Calculated properties

Task: estimate the r²SCAN+rVV10 result for LaCrAs₂ [R3̄m].
Answer: net magnetic moment 0.73 μB/atom

Q: What does GGA-PBEsol give for the (100) surface of ScB4 [P4/mbm] (6.9 Å film)?
A: The surface energy is 2.59 J/m2.

Q: What does HSE give for a neutral iridium-site vacancy (V_Ir) (site 1 of 3) in Ir₅AuZn₆ [Immm] (24-atom cell)?
A: The density of states within about 0.4 eV of the Fermi level is 0.313 states/eV per atom.

Q: What does r²SCAN give for a (0 0 1)-oriented surface of RbBeI₃ [C2/m] (18.0 Å film)?
A: The electron affinity is 1.30 eV.

Q: What does GGA-PBEsol give for a (1 0 0)-oriented surface of TaCo₂Al₅ [I4/mmm] (3.9 Å film)?
A: The calculated band gap is 0.00 eV.

Q: What does r²SCAN give for Hf₂Co₆B [P4/mmm]?
A: The lattice constant a is 3.812 Å and the lattice constant c is 7.299 Å.

Q: What does GGA-PBEsol give for ordered Hf₀.₅Ti₀.₅V₅ [C2/m]?
A: The mean distance from Ti to its 14 nearest neighbours is 2.833 Å and the mean distance from Hf to its 14 nearest neighbours is 2.850 Å.

Q: What does GGA-PBEsol give for tin-site indium (In_Sn) (site 2 of 2) in CuGaSn₂O₆ [R3] (1 in 8)?
A: The density of states within about 0.4 eV of the Fermi level is 0.594 states/eV per atom.

Task: estimate the DFT-LDA result for a (1 1 0)-oriented surface of Mg₈La [I4/mmm] (6.8 Å film).
Answer: work function 3.54 eV

Task: estimate the BLYP result for the (010) surface of MgTe [Pmmn] (14.0 Å film).
Answer: surface energy 0.19 J/m2

Task: estimate the GGA-PBEsol result for nitrogen-site oxygen (O_N) (site 4 of 4) in TaNb₂N₃ [P3̄m1] (1 in 24).
Answer: density of states within about 0.4 eV of the Fermi level 0.190 states/eV per atom

Q: What does r²SCAN give for iron-site lead (Pb_Fe) in ordered Cs₂K₀.₅Li₀.₅FeF₆ [R3̄m] (1 in 4)?
A: The substitution energy is 2.67 eV.

Task: estimate the HSE03 result for Sr substituting for Ti in TiS3 [P21/m] (1 in 8).
Answer: calculated widest gap near the Fermi level 0.714 eV and calculated gap between filled and empty levels 0.714 eV
When TiS3 (P21/m) is measured, the optical gap is 1.07 eV (at an unstated temperature, from the photocurrent's spectrum, on interconnected ribbons).

Q: What does r²SCAN+D3(BJ)-ATM give for a neutral gallium-site vacancy (V_Ga) (site 6 of 6) in ordered Ga₀.₇₅Al₀.₂₅As [R3m] (48-atom cell, from the pure elements) (remark: doubtful)?
A: The formation energy is 3.89 eV.

Task: estimate the DFT-LDA result for a (101̄0)-oriented surface of Rb₂NaRhCl₆ [P3̄m1] (12.0 Å film).
Answer: ionization energy 5.38 eV

Task: estimate the r²SCAN result for a (101̄0)-oriented surface of NbWMn₄ [P3̄m1] (4.1 Å film) (remark: doubtful).
Answer: work function 4.27 eV

Q: What does PET-MAD-S 1.6 (machine-learned potential) give for germanium-site antimony (Sb_Ge) (site 8 of 11) in ordered Ge₀.₆₈₇₅Si₀.₃₁₂₅ [Cm] (1 in 33)?
A: The substitution energy is 0.79 eV.

Q: What does HSE give for a neutral arsenic-site vacancy (V_As) (site 1 of 3) in ordered InAs₀.₈₇₅Sb₀.₁₂₅ [P4̄m2] (32-atom cell, from the pure elements) (remark: doubtful: it includes the strain energy of another functional's geometry)?
A: The formation energy is 3.23 eV.

Task: estimate the HSE result for a neutral scandium-site vacancy (V_Sc) (site 1 of 4) in Sc₄InAlN₆ [Pm] (24-atom cell).
Answer: calculated widest gap near the Fermi level 2.350 eV and calculated gap between filled and empty levels 0.000 eV

Task: estimate the HSE12+SOC result for a (110) film of HfO2 (about 11 Å thick, with S for the outermost O) (remark: doubtful).
Answer: calculated band gap 0.62 eV

Task: estimate the GGA-PBEsol result for a (1 0 0)-oriented surface of MgMnP [P4/nmm] (7.4 Å film).
Answer: surface energy 1.49 J/m2

Task: estimate the HSE result for Mg4CuGa [I422].
Answer: density of states within about 0.4 eV of the Fermi level 0.318 states/eV per atom

Task: estimate the r²SCAN result for a (1 0 0)-oriented surface of ordered Hg₀.₈Zn₀.₂Se₀.₄Te₀.₆ [Imm2] (6.6 Å film).
Answer: mean distance to the nearest neighbour 2.661 Å, distance between the film's outermost nuclei 5.063 Å and shortest distance between two atoms 2.407 Å

Task: estimate the HISS result for a (001) film of BaNiGe (about 8 Å thick (on the ordered crystal's own axes), with Sn for the outermost Ge).
Answer: density of states within about 0.2 eV of the Fermi level 0.548 states/eV per atom

Q: What does r²SCAN give for a (0001)-oriented surface of Pt₃Sn [P6₃/mmc] (4.6 Å film)?
A: The surface energy is 1.20 J/m2.

Q: What does r²SCAN give for a (112̄0)-oriented surface of NaIBr₂ [P6₃/mmc] (4.6 Å film)?
A: The electron affinity is 4.54 eV.

Task: estimate the GGA-PBEsol result for a (1 1 0)-oriented surface of D03 Ta₃W (4.6 Å film).
Answer: density of states within about 0.2 eV of the Fermi level 1.351 states/eV per atom

Task: estimate the r²SCAN+rVV10 result for indium-site gallium (Ga_In) (site 2 of 3) in In₃P₂As [P4̄m2] (1 in 24).
Answer: substitution energy -0.10 eV

Q: What does GGA-PBEsol give for the (11-20) surface of Ga3PSb2 [P3m1] (8.3 Å film)?
A: The electron affinity is 4.05 eV.

Q: What does r²SCAN+SOC give for a (112̄0)-oriented surface of InBiTe₂ [R3m] (8.8 Å film)?
A: The ionization energy is 4.57 eV.

Q: What does PET-MAD-S 1.6 (machine-learned potential) give for Ba₂SnP₂ [P2₁/c]?
A: The shear modulus (Hill average) is 19.69 GPa, the Young's modulus (Hill average) is 49.93 GPa, the highest zone-centre vibration of the computed cell is 311.4 cm⁻¹, the Poisson's ratio (Hill average) is 0.268, the longitudinal speed of sound in a polycrystal is 3.624 km/s and the transverse speed of sound in a polycrystal is 2.040 km/s.

Task: estimate the TASK result for the neutral oxygen interstitial (Oᵢ) in RbAgSiF₆ [P312] (27-atom cell).
Answer: net spin moment of the cell 2 μB and largest spin moment on one atom 0.968 μB